Computed values

As measured, unstrained CuO (C2/c) has a volume of 9.85 Å³/atom (diffraction). DFT-r2SCAN gives CuO (P4_2/mmc) (+2% uniaxial strain along [110]) a V/N of 10.7 Å^3/atom. DFT-r2SCAN predicts that Pd3Ni4Ge4Si (I4mm) (+1% biaxial strain in the (001) plane) has a density of states N(E) averaged over approximately EF ± 0.4 eV of 0.395 states/eV per atom, a strain-induced change in total energy of 1.705 meV atom⁻¹ and an average in-plane normal stress (+ tensile, − compressive) of 2.079 GPa. Measurements on CaO (Fm-3m) find a volume of 13.91 Å³/atom (diffraction). PBE+D3 predicts that rock-salt CaO (remark: doubtful) has a V/N of 13.9 Å^3/atom. r2SCAN+D3(BJ) predicts that Ag3Bi2SbS6 (P-3m1) has an average electron effective mass of 0.24 mₑ. optB88-vdW predicts that Mg3Zn5O8 (Pm) (Pm order with 54% unlike pairs) has a relative energy taking the Pm atomic ordering with 46% unlike-species pairs as zero of -0.760 meV atom⁻¹. PET-OMat-S (machine-learned potential) predicts that Fe6CoNi (Amm2) (+0.5% biaxial strain in the (001) plane) has a V/N of 11.6 Å^3/atom. PET-OMAD-S (machine-learned potential) gives Ti2P4Te (P-6m2) a c44 of 2.13 GPa. PET-OMat-S (machine-learned potential) predicts that HfZrN2 (P-6m2) has an enthalpy of formation of -1.77 eV atom⁻¹. DFT-PBEsol predicts that SnGe2Si3N8 (C2/m) has a unit-cell parameter a of 9.955 Å, a length of lattice vector b of 5.729 Å, a c-axis length of 5.781 Å, a density ρ of 5.665 g/cm³, an average nearest-neighbor distance of 1.856 Å and a ∠(a, c) of the conventional cell of 125.1 °. PBE+D4 gives InGaAsSb (Pmm2) a V/N of 28.9 Å^3/atom. PBE+U predicts that RbCo2F7 (Cmmm) has an enthalpy of formation of -2.35 eV atom⁻¹. PET-OMAD-S (machine-learned potential) predicts that LiTi2N3 (Cmcm) has a Voigt–Reuss–Hill shear modulus of 72.32 GPa, a polycrystalline Young's modulus (Hill) of 183.6 GPa, a νH of 0.269, an aggregate compressional wave velocity VP of 7.914 km/s, a polycrystalline transverse sound velocity of 4.448 km/s and an elastic Debye temperature θD of 663.5 K. PBE+D3(BJ) predicts that Al2SeS (P-6m2) (-3.6% biaxial strain in the (0001) plane, other dimensions held) (remark: without LO-TO splitting) has a top zone-centre optical mode of 510 cm⁻¹. PET-OMat-S (machine-learned potential) gives InBN2 (R3m) a V/N of 10.8 Å^3/atom. DFT-PBE predicts that Sr2RuSnO6 (P4/mmm) (remark: not the ground state) has a density ρ of 6.169 g/cm³, an average nearest-neighbor distance of 2.171 Å, a unit-cell parameter a of 4.017 Å, a c-axis length of 8.190 Å and an average nearest-neighbor distance at the 12-coordinate Sr site of 2.859 Å. revPBE predicts that GaInAl2N4 (P4/mmm) (at 8 GPa) (remark: doubtful) has a hole eff. mass (directional harmonic avg.) of 0.457 mₑ.